compound & symmetry & system & method & remark & result & measured \\
\hline
Ga3Al2As5 & I-4m2, #119 & ε_[100] = -1.5%, uniaxial & TPSS & - & electron effective mass m* 0.07 m₀ & - \\
LaRhPtSi2 & P4/nmm, #129 & - & vdW-DF2 & - & formation energy from the elements -0.9 eV per atom & - \\
La2Nb2O7 & C2/m, #12 & - & DFT (PBEsol) & - & atomic volume 17 Å^3/atom & - \\
Mo4Ag3 & Fmmm, #69 & - & HSE06 hybrid DFT & - & density of states within about 0.2 eV of the Fermi energy 0.618 states/eV per atom & - \\
fluorite-type AuIn2 & - & ε_[111] = +1.5%, uniaxial & PET-MAD-S 1.6 (machine-learned potential) & - & atomic volume 24 Å^3/atom & unstrained AuIn2 (Fm-3m): volume 22.91 Å³/atom (diffraction) \\
Nb2Pd & P4/nmm, #129 & - & optB86b-vdW & - & density of states within about 0.2 eV of the Fermi energy 0.851 states/eV per atom & - \\
MgCd2SeTe2 & Immm & - & MVS & - & calculated band gap 0.4 eV & - \\
Sc2Ni3MnGe4 & P-4m2, #115 & in the unit cell of Y2Ni3MnGe4 & DFT-LDA & doubtful & net spin moment 0.2 Bohr magnetons per atom & - \\
IrRhNi2Al4 & R-3m, #166 & - & r2SCAN meta-GGA & - & atomic volume 13 Å^3/atom & - \\
MgHg5S2Te4 & P3m1 & - & DFT-LDA & - & atomic volume 30 Å^3/atom & - \\
BaHfSb2O8 & C2/m, #12 & biaxially strained by +1.5% in the (001) plane & DFT (PBEsol) & - & atomic volume 17 Å^3/atom & - \\
Ni3Au3Ga2 & Pmmm, #47 & - & r²SCAN+rVV10 & - & formation energy from the elements -0.1 eV per atom & - \\
Nb2MnIn & P4/mmm, #123 & biaxially strained by -1% in the (001) plane & MACE-MPA-0 (machine-learned potential) & - & atomic volume 17 Å^3/atom & - \\
ZrNi4S4 & I-42m & - & DFT (PBEsol) & - & density of states within about 0.2 eV of the Fermi energy 0.826 states/eV per atom; Voigt–Reuss–Hill shear modulus 25.13 GPa; E_VRH 70.31 GPa; elastic constant C11 153.7 GPa; elastic constant C12 87.09 GPa; elastic constant C13 103.2 GPa & - \\
WTiSi2 & Pmn2_1, #31 & biaxially strained by -3.6% in the (010) plane & PET-MAD-S 1.6 (machine-learned potential) & doubtful: it relaxed to a cell whose proportions differ from the given one's by over 8% & E_strain 39.04 meV/atom; ⟨σ_∥⟩ (tension positive) -12.15 GPa & - \\
ZrMn2Pd9 & P4/mmm, #123 & ε_[100] = +2.4%, uniaxial & AM05 & - & net spin moment 0.7 Bohr magnetons per atom & - \\